First-principles data

Within MACE-MPA-0 (machine-learned potential), Bi on the Sn site in AgCuZnSnSe4 (I-4, #82) (1 out of 4) is found to have a substitutional energy of 0.62 eV.
Se substituting for O in Ba2LaTaO6 (R-3) (1 in 18) was studied in optB86b-vdW (remark: doubtful: it includes the strain energy of another functional's geometry), where its substitutional energy equals 3.82 eV.
The (010) face of Ga2AlNAs2 (Cm, #8) (film thickness 3.7 Å) was studied in mBEEF, where its calculated band gap E_g equals 2.45 eV.
The (110) face of Nb4VC5 (C2/m, #12) (film thickness 11.8 Å) was studied in DFT (PBEsol), where its WF equals 3.64 eV.
Within DD-r2SCANH, CaSnN2 (R-3m, #166) is found to have a calculated band gap E_g of 3.02 eV. In experiments on it, the band gap is 2.3 eV (UV-vis diffuse reflectance).
Within DFT (PBEsol), the (100) face of FrLiMgTe2 (I-4m2, #119) (film thickness 13.9 Å) is found to have a surface formation energy of 0.44 J m⁻².
The (11-20) face of Ga3AlN4 (R3m, #160) (film thickness 7.9 Å) was studied in HSEsol+SOC, where its calculated lowest direct bandgap equals 2.908 eV. In the lab, Ga3AlN4 (alloy, P63mc) shows a band gap of 3.95 eV (film, 106 nm, 300 K, spectroscopic ellipsometry).
W2CoRuCu3Ni (C2/m, #12) was studied in r2SCAN meta-GGA, where its enthalpy of formation equals 0.31 eV per atom.
Within DFT (PBEsol), a (110) film of YAuCuIn (around 10 Å in thickness) (remark: doubtful) is found to have an electronic DOS in a window of about ±0.2 eV centered on the Fermi energy of 0.533 states/eV per atom.
The (100) surface of VPt4 (I4/m) (9.2 Å film) was studied in HSE06 hybrid DFT, where its calculated band gap E_g equals 0.00 eV.
Within DFT-LDA, Mn on the Zr site (12-fold site) in Zr5Te4 (I4/m, #87) (1 out of 15) (remark: doubtful: it includes the strain energy of another functional's geometry) is found to have a substitutional energy of 1.77 eV.
Within DFT (PBEsol), the (110) face of TiV3 (Cmcm, #63) (film thickness 9.9 Å) is found to have an electronic DOS in a window of about ±0.2 eV centered on the Fermi energy of 1.501 states/eV per atom.
Within DFT (PBEsol), Pd substituting for Ti in TiS2 (I41/amd) (1 in 8) is found to have a substitutional energy of 3.75 eV.
The (10-10) face of ScTiNi (P-62m, #189) (film thickness 14.5 Å) was studied in DFT (PBEsol), where its surface formation energy equals 2.16 J m⁻².
Pb on the Si site in Sr5Ge2Si (I4/mcm, #140) (1 out of 4) was studied in r2SCAN meta-GGA, where its substitutional energy equals -1.06 eV.
A neutral In vacancy (next to 2 N and 2 P) in In2Al2N3P (Pm) (under -2.4% of biaxial strain in the (001) plane (on the ordered crystal's own axes), 32-atom cell) was studied in r2SCAN0 (remark: doubtful), where its calculated largest energy gap near the Fermi level equals 2.121 eV.
The (100) face of ZnSeF (C2, #5) (film thickness 10.2 Å) was studied in r2SCAN meta-GGA, where its calculated lowest direct bandgap equals 1.250 eV.
Within HSE06 hybrid DFT, a neutral Sb vacancy (site 2 of 2) in CsRbLi4Sb2 (Pmm2) (32-atom cell) (remark: doubtful: the k-mesh, or the interpolation on it, may be too coarse) is found to have a calculated largest energy gap near the Fermi level of 0.492 eV and a calculated ε(lowest unoccupied) − ε(highest occupied) of 0.492 eV.
Within TM, Ga on the Ge site (site 2 of 7) in Sn3Ge7Si6 (Cm, #8) (1 out of 14) is found to have an electronic DOS in a window of about ±0.4 eV centered on the Fermi energy of 0.107 states/eV per atom.
LaYBi2 (R-3m, #166) was studied in DFT-LDA, where its electronic DOS in a window of about ±0.2 eV centered on the Fermi energy equals 0.164 states/eV per atom, its average Fermi velocity equals 5.733 10⁵ m/s, its G_VRH equals 33.19 GPa, its Young's modulus E in the Hill approximation equals 84.27 GPa, its single-crystal elastic constant C11 equals 103.5 GPa and its single-crystal elastic constant C12 equals 31.71 GPa.
Ba8Au2P (C2/m, #12) was studied in r2SCAN+D3(BJ)-ATM, where its electronic DOS in a window of about ±0.4 eV centered on the Fermi energy equals 1.078 states/eV per atom.
The (11-20) face of Ba2PtGa (R3m, #160) (film thickness 6.7 Å) was studied in DFT (PBEsol), where its WF equals 2.60 eV.
Ni on the Si site in ZnSiO3 (Ibam, #72) (1 out of 8) was studied in HSE06 hybrid DFT (remark: doubtful: it includes the strain energy of another functional's geometry), where its substitutional energy equals 8.92 eV.
BaMgSi (Pnma) was studied in rSCAN, where its V/N equals 28.0 Å^3/atom. In experiments on BaMgSi (P4/nmm), the volume is 27.88 Å³/atom (diffraction).